crystal; symmetry; system; theory; remark; average volume per atom [A^3/atom]; experimental value
Mg7S2Se2Te3; R3m; -0.75% biaxial strain in the (11-20) plane; DFT (PBEsol); -; 27.7; -
tetragonal CaCd₄Sr₅; P4/mmm; (001) plane strained biaxially by -1%; SevenNet-0 (machine-learned potential); -; 36.9; -
Fe4CoSn2; R-3m; -; MACE-MPA-0 (machine-learned potential); -; 13.9; -
trigonal AsIn₃Sb₂; P3̄m1; -; DFT (PBEsol); -; 25.8; -
orthorhombic AgCuMn₄Pt₂; C222; -; r2SCAN meta-GGA; -; 14.6; -
orthorhombic AgAsNa₂S₄; Pmn2₁; -; DFT (PBEsol); -; 24.4; -
WAl5; R32; -; HSE06 hybrid DFT; -; 15.2; -
trigonal AsB₄NP₂; P3m1; -; PET-MAD-S 1.6 (machine-learned potential); -; 10.8; -
cubic BNi₆Sc₂; Fm3̄m; [110] axis strained uniaxially by +0.8%; PET-OMat-S (machine-learned potential); -; 12.0; -
orthorhombic As₂Ba₂Ca; Ibam; -; PET-OMAD-S (machine-learned potential); -; 34.7; -
tetragonal Co₄Ir₃Ti; I4/mmm; under 9 GPa; r2SCAN meta-GGA; doubtful: it relaxed to a cell whose proportions differ from the given one's by over 8%; 12.6; -
Au5Ge; C2/m; -; DFT (PBEsol); -; 17.3; -
rhombohedral Ta₂Ti₂W₃; R3̄m; -; SCAN; -; 16.1; -
monoclinic C₆Cl₂N₂S₄; P2₁/c; -; rVV10; -; 16.5; volume = 16.90 Å³/atom (293 K, diffraction)
trigonal Fe₆Ni₂Pt; P3̄m1; -; PET-OMat-S (machine-learned potential); -; 12.2; -
delta′-dititanium nitride; I4₁/amd; [001] axis strained uniaxially by -1.2%; r2SCAN meta-GGA; -; 12.5; unstrained Ti2N (I41/amd): volume = 12.58 Å³/atom (diffraction)
monoclinic Bi₂Se₂Te; Pm; -; GFN1-xTB (tight binding); -; 27.4; Bi2Se2Te (R-3m): volume = 29.43 Å³/atom (diffraction)
tetragonal Br₄Cs₂I₂Nb; I4/mmm; -; SOGGA; -; 35.5; -
Fe7Co2; P-3m1; +1.5% biaxial strain in the (0001) plane; EAM (force field); -; 11.8; -
orthorhombic CdF₂ (cadmium fluoride); Pnma; -; HSE06 hybrid DFT; -; 12.5; CdF2 (Fm-3m): volume = 13.03 Å³/atom (diffraction)
tetragonal Al₄InPSb₄; I4̄; under 1.5 GPa; r2SCAN meta-GGA; -; 27.7; -
tetragonal Ta₂Si (ditantalum silicide); I4/mcm; [100] axis strained uniaxially by +0.8%; HISS; -; 15.9; -
FePt6Ag; P4/mmm; -; EAM (force field); -; 14.5; -
Ni2Ge; P-62m; -; PET-OMat-S (machine-learned potential); -; 12.0; -